Simulation summary

Task: estimate the LDA result for ScInTe2 (P63/mmc, no. 194).
Answer: calculated band gap 0.00 eV

Q: What does M06-2X give for MgAg2SiSSe3 (Cm)?
A: The calculated band gap is 4.27 eV.

Q: What does HSEsol give for ZnAgAl2 (P4/mmm, no. 123)?
A: The calculated band gap is 0.00 eV.

Task: estimate the evGW0@r2SCAN result for ordered K0.5Rb0.5AlSe2 (Pm, no. 6).
Answer: calculated band gap 4.58 eV

Task: estimate the HSE06 result for K2MnCl5Br (I4mm, no. 107).
Answer: calculated band gap 1.58 eV

Q: What does HISS give for TaW3 (Immm, no. 71) ((001) biaxial strain, ε = -2%)?
A: The calculated band gap is 0.00 eV.

Task: estimate the rev-vdW-DF2 result for WMoSn (I4/mmm, no. 139) ((001) biaxial strain, ε = -0.5%).
Answer: calculated band gap 0.00 eV

Task: estimate the HSE06 result for ordered Ta0.5Nb0.5WMo4 (P-1, no. 2) (+2.4% biaxial (100) strain at constant perpendicular cell length).
Answer: calculated band gap 0.00 eV

Task: estimate the rVV10 result for AlCl3 (R-3, no. 148).
Answer: calculated band gap 5.08 eV

Q: What does optB88-vdW give for Sb3S2 (I4/mmm, no. 139)?
A: The calculated band gap is 0.00 eV.

Experimentally, LuPd2Si2 (I4/mmm) has a band gap of 0 eV (a metal, no gap).
Task: estimate the HSE06 result for LuPd2Si2 (I4/mmm, no. 139).
Answer: calculated band gap 0.00 eV

Q: What does optB88-vdW give for Zn3TeS2 (I212121, no. 24)?
A: The calculated band gap is 0.70 eV.

Task: estimate the N12-SX result for Cu2As (P4/nmm, no. 129).
Answer: calculated band gap 0.00 eV

Task: estimate the HSE06 result for SrHgIn2Ge (I4mm, no. 107) ((110) biaxial strain, ε = -1.6%).
Answer: calculated band gap 0.00 eV

Task: estimate the DD-RSH-CAM result for SrAl2Ge2O8 (P-3, no. 147).
Answer: calculated band gap 8.44 eV

In experiments on AgGaSSe (alloy, I-42d), the band gap is 2.33 eV (nanostructure, UV-vis absorption edge extrapolation).
Task: estimate the evGW0@PBEsol result for AgGaSSe (I212121).
Answer: calculated band gap 1.63 eV